Task: estimate the HSE06 result for the (10-10) surface of IrCo5 [P-62m] (15.1 Å film).
Answer: calculated electronic band gap 0.00 eV

Task: estimate the HSE06 result for Hf2Zr2SiC2 [Cmcm].
Answer: calculated electronic band gap 0.00 eV

Q: What does HSE06 give for Zr4AsN2S (11-20) [P-6m2] (film 8.4 angstroms in thickness)?
A: The calculated electronic band gap is 0.00 eV.

Q: What does HSE06 give for the (100) surface of LaRhNiP2 [P4/nmm] (10.2 Å film)?
A: The calculated electronic band gap is 0.00 eV.

Q: What does HISS give for Sc3NiAl3Si2 (10-10) [P-62m] (film 11.3 angstroms in thickness)?
A: The calculated electronic band gap is 0.00 eV.

Q: What does rev-vdW-DF2 give for ZnIn2S4 [P63mc] (remark: doubtful: the gap is so narrow that the bands may be crossed or inverted)?
A: The calculated electronic band gap is 0.13 eV.
Experimentally, it has a band gap of 2.29 eV (hexagonal layered, powder, UV-Vis diffuse reflectance).

Task: estimate the r²SCAN result for Ta3TiC4 (1 0 0) [I4/mmm] (film 4.4 angstroms in thickness).
Answer: calculated electronic band gap 0.00 eV

Task: estimate the HSE06 result for NiBi2F8 [C2/m] (remark: not the ground state).
Answer: calculated electronic band gap 5.25 eV

Q: What does PBEsol give for a (001) film of LaRhAl2 (about 11 Å thick (on the ordered crystal's own axes))?
A: The calculated electronic band gap is 0.00 eV.

Task: estimate the r2SCAN+rVV10 result for CaY2Zn2 (1 0 1) [P4/mbm] (film 11.8 angstroms in thickness).
Answer: calculated electronic band gap 0.00 eV

Q: What does r²SCAN give for ordered Zr2Ta0.5Nb0.5Si2 [P4/m]?
A: The calculated electronic band gap is 0.00 eV.

Q: What does vdW-DF-C09 give for LaIrAl3 (1 0 0) [I4mm] (film 8.6 angstroms in thickness)?
A: The calculated electronic band gap is 0.00 eV.